Computed values

With r²SCAN, we obtain for bcc Ti a computed bandgap energy of 0.0 eV. Measurements on Ti (Im-3m) find a band gap of 0 eV (β (bcc), metallic, no gap).

With LDA, we obtain for chalcopyrite ZnSnP2 a computed bandgap energy of 0.7 eV. Measurements on it find a band gap of 1.66 eV (chalcopyrite, at Γ).

Calculations on Zr2Mn2Zn6CuHg (R3m, No. 160) (1:1 superlattice) with PBEsol yield a computed bandgap energy of 0.0 eV.

Calculations on PdCuTe2Se2 (P2, No. 3) (2:2 superlattice) with HSE06 yield a computed bandgap energy of 0.0 eV.

With PBE0-1/3, we obtain for rutile SnO2 (P4_2/mnm, No. 136) a computed bandgap energy of 4.4 eV. In experiments on SnO2 (P42/mnm), the band gap is 3.64 eV.

Calculations on Mn2CoNiSi2 (Pmc2_1, No. 26) (1:1 superlattice) with HSE06 yield a computed bandgap energy of 0.0 eV.

With PBEsol, we obtain for MgSnO3 (Cmcm, No. 63) a computed bandgap energy of 2.0 eV. Experimentally, MgSnO3 (phase not stated) has an optical gap of 3.38 eV (film, direct allowed, spray-deposited from 1:1 Mg:Sn solution, annealed at 500 C, Tauc plot).

With HISS, we obtain for Pb2SeS (P4/nmm, No. 129) (2:2 superlattice) a computed bandgap energy of 0.9 eV. In the lab, PbS0.5Se0.5 (alloy, Fm-3m) shows a band gap of 0.33 eV (300 K).

With HSE06, we obtain for tetragonal GeAs a computed bandgap energy of 0.0 eV. In experiments on GeAs (monoclinic layered, C2/m), the band gap is 0.8 eV (single crystal, 77 K, scanning tunnelling spectroscopy).

With MS0, we obtain for Rh2Cu3Ni3 (Pmmm, No. 47) (1:1 superlattice) a computed bandgap energy of 0.0 eV.

With r²SCAN, we obtain for PtGe2 (Pnnm, No. 58) a computed bandgap energy of 0.0 eV. Measurements on PtGe2 (Pnnm) find a band gap of 0 eV (metallic, no gap).

With SCAN0, we obtain for Ge4SPoTe2 (Fmm2, No. 42) (remark: doubtful) a computed bandgap energy of 1.1 eV.

Calculations on Ti3Sn (Cmcm) with HSE06 yield a computed bandgap energy of 0.0 eV.

With r²SCAN, we obtain for Mg2TiVIr2Zn2 (Pmn2_1, No. 31) (2:2 superlattice) a computed bandgap energy of 0.0 eV.

Calculations on MgCdSe2 (C2/m) with HSE06 yield a computed bandgap energy of 1.1 eV.

Calculations on BaCaHg2Ge2 (P-6m2, No. 187) (2:2 superlattice) with r²SCAN yield a computed bandgap energy of 0.0 eV.

Calculations on AgGa3P2Se2 (P-4m2, No. 115) with ωB97X yield a computed bandgap energy of 6.1 eV.

Calculations on NaCuClI (P3m1) with HSE06 yield a computed bandgap energy of 3.0 eV.

With ωB97X, we obtain for PbMgSnSe3 (P3m1, No. 156) a computed bandgap energy of 4.4 eV.

Calculations on Ba2Ca2SeSTe2 (Pm, No. 6) (1:1 superlattice) with sX-LDA yield a computed bandgap energy of 1.8 eV.

Calculations on chalcopyrite CuInSe2 (I-42d) with r²SCAN0 yield a computed bandgap energy of 1.6 eV. In the lab, CuInSe2 (I-42d) shows a band gap of 1.02 eV (chalcopyrite, 300 K).

With HISS+SOC, we obtain for a sheet of PbAt2 (parallel bilayer, At-on-Pb stacking) a computed bandgap energy of 1.2 eV.

With LDA, we obtain for cubic perovskite YAlO3 (Pm-3m) a computed bandgap energy of 2.8 eV.

With HSE06, we obtain for BaNiS3 (P6_3/mmc, No. 194) (remark: doubtful) a computed bandgap energy of 0.7 eV.

Calculations on Hf2Fe2Ir2AlGa (P-4m2, No. 115) (1:1 superlattice) with LAK yield a computed bandgap energy of 0.6 eV.

With HSE06+D3(BJ), we obtain for a sheet of SnHgSe2 a computed bandgap energy of 0.9 eV.

Calculations on NaLiTa2O6 (R3, No. 146) (1:1 superlattice) with SCAN yield a computed bandgap energy of 4.1 eV.

Calculations on KHSO3 (P-1, No. 2) with B3LYP yield a computed bandgap energy of 6.8 eV.

Calculations on ScNi4Zn (F-43m, No. 216) with PBEsol+DMFT yield a computed bandgap energy of 0.0 eV.

Calculations on CV2 (P-3m1, No. 164) with PBEsol yield a computed bandgap energy of 0.0 eV. Experimentally, VC0.5 (alloy, orthorhombic, Pbcn) has a band gap of 0 eV (a metal, no gap).

With r²SCAN, we obtain for PbGe5 (P2_1/m, No. 11) a computed bandgap energy of 0.0 eV.

With HSE06, we obtain for GdTaO4 (P2/c) a computed bandgap energy of 5.5 eV.